Computed values

Crystal	Symmetry	System	Functional	Remark	Result	lab value
rhombohedral CeB3C3	R3m, #160	-	r2SCAN	-	net spin moment 0.12 μB/atom	-
6H-zinc(II) sulfide	P6_3mc, #186	initial structure: P63mc, variant 1	PBEsol	-	second-order elastic constant C33 144.6 GPa; second-order elastic constant C44 29.57 GPa	-
orthorhombic Mg3SeTe2	Imm2, #44	-	MACE-MPA-0 (machine-learned potential)	-	bulk modulus B_0 40 GPa	-
Al2NP	P3m1	-2.25% biaxial strain in the (10-10) plane, other dimensions held	HSE06	doubtful: the step to a band edge, which was taken from another method's bands, may not hold here	calculated electronic band gap 0.00 eV	-
naquite (iron monosilicide)	-	(001) plane strained biaxially by +0.8%	GW (G0W0 from PBEsol)	-	calculated minimum vertical band gap 0.241 eV	unstrained FeSi (cubic FeSi (B20), P213): smallest direct gap 0.07 eV (single crystal, 7 K, spectroscopic ellipsometry)
orthorhombic Pt2GeSi	Pmc2_1, #26	(001) plane strained biaxially by +2%	LDA	-	density of states within about 0.2 eV of the Fermi energy 0.260 states/eV per atom	-
trigonal bismuth trioxide	P-3m1, #164	1.5 GPa	PBE	without LO-TO splitting	ω_max(Γ) 410 cm-1	-
monoclinic WMoO6	P2_1, #4	-	PBEsol	doubtful	electron effective mass 0.46 m_e	-